Calculated properties

crystal; space group; theory; remark; ω_max(Γ) [cm^-1]; experiment
Ba2O3Sc; Immm, orthorhombic; MACE-MPA-0 (machine-learned potential); without LO-TO splitting; 387; -
Sn4BN3; Pm-3m; PET-OMAD-S (machine-learned potential); without LO-TO splitting; 524; -
zinc(II) oxide (ZnO); P3m1, trigonal; r²SCAN; without LO-TO splitting; 560; ZnO (P63mc): highest zone-centre phonon = 552 cm⁻¹ (the silent B1 mode, at 10 K, by inelastic neutron scattering, on a single crystal)
Mo3WN2; Pmm2; GGA-PBEsol; without LO-TO splitting; 595; -